Simulation summary

| compound | symmetry | case | theory | remark | result | experimental value |
|---|---|---|---|---|---|---|
| ordered Cd0.2Hg0.6Zn0.2Se | No. 44 | at a pressure of 4 GPa | r²SCAN+SOC | doubtful: the gap is so narrow that the bands may be crossed or inverted | computed band-gap energy 0.1 eV | - |
| GdNiO3 | No. 167 | - | r2SCAN | - | density of states within about 0.2 eV of the Fermi energy 0.114 states/eV per atom; electron spin polarization in an energy window around E_F 100 %; maximum spin magnetic moment on a single atom 6.760 μB | - |
| CsRbKIrBr6 | No. 216 | - | PBE0-1/3 | - | ω_max(Γ) of the simulation cell 226.9 1/cm | - |
| Ga7P2As3Sb2 | No. 160 | - | PET-MAD-S 1.6 (machine-learned potential) | - | C44 35.73 GPa; Poisson's ratio (Voigt–Reuss–Hill average) 0.239; Vickers hardness (empirical model) 5.917 GPa; isotropic aggregate V_P 4.736 km/s; shear sound speed (polycrystalline) 2.774 km/s; Θ_D (elastic) 318.7 K | - |
| In3TaS4 | No. 217 | - | r2SCAN | doubtful | CBM effective mass 0.88 m₀ | - |
| Cu3BiS4 | No. 121 | - | r2SCAN | - | E_form -0.3 eV atom⁻¹ | - |
| ScGaAlN3 | No. 107 | -1.6% uniaxial strain parallel to [001] | r2SCAN | - | computed minimum direct band gap 1.236 eV | - |
| ordered In0.4Al0.6N | No. 160 | +2% biaxial (0001) strain at constant perpendicular cell length | r2SCAN | - | computed minimum direct band gap 1.377 eV | - |
| KLiPtF6 | No. 149 | - | PBEsol | without LO-TO splitting | highest phonon wavenumber at q = 0 (without LO–TO splitting) 583 1/cm | - |
| RbBaBi | No. 194 | - | GAM | - | bulk modulus B 16 GPa | - |
| Ta2PtPd | No. 65 | - | HSE06 | - | lowest ω_opt(Γ) (< 0 if imaginary) 56.37 1/cm | - |
| Ge2BiSbSe5 | No. 160 | - | vdW-DF3-opt1 | - | volume per atom 26 Å³/atom | - |
| cubic perovskite SrFeO3 | Pm-3m | - | LDA (VWN) | - | magnetization M 0.7 μB per atom | saturation moment per atom = 0.7 μB (in a saturating field, 4 K, pulsed-field magnetization along [111]) |
| Ag5Sn | No. 155 | - | HSE06 | - | density of states within about 0.2 eV of the Fermi energy 0.247 states/eV per atom | - |
| LaMnAs | No. 129 | - | HSE06+D3(BJ) | doubtful; without LO-TO splitting | highest phonon wavenumber at q = 0 (without LO–TO splitting) 217 1/cm | - |
| CdSc2S4 | No. 111 | - | PET-OMat-S (machine-learned potential) | - | Voigt–Reuss–Hill shear modulus 10.33 GPa; aggregate Young's modulus Y (VRH) 27.48 GPa; C11 38.44 GPa; C12 26.30 GPa; C13 21.09 GPa; C33 32.08 GPa | - |
| InZn | No. 141 | keeping the InSn lattice | HSEsol | - | density of states within about 0.2 eV of the Fermi energy 0.450 states/eV per atom; ⟨v_F⟩ 13.44 10⁵ m/s | - |
| Ba2In6BiSb | No. 38 | - | r2SCAN | - | volume per atom 33 Å³/atom | - |
| BaCa2O3 | No. 71 | - | MACE-MPA-0 (machine-learned potential) | - | volume per atom 17 Å³/atom | - |
| Al2Se2Te | No. 109 | at a pressure of 2 GPa | HSE06 | - | volume per atom 27 Å³/atom | - |
| CaMn2As2 | No. 164 | ε_biax = +3% in the (0001) plane | SevenNet-l3i5 (machine-learned potential) | not the ground state | E_strain 10.03 meV/atom; half-trace of the in-plane stress tensor (compression negative) 2.482 GPa | - |
| LiZrIrPb | No. 216 | - | mTASK | - | CBM effective mass 0.38 m₀ | - |
| Cs2NbO3F | No. 107 | - | SevenNet-0 (machine-learned potential) | - | lowest ω_opt(Γ) (< 0 if imaginary) -174.8 1/cm | - |
| HfTiNbIn | No. 99 | - | r2SCAN | without LO-TO splitting | highest phonon wavenumber at q = 0 (without LO–TO splitting) 245 1/cm | - |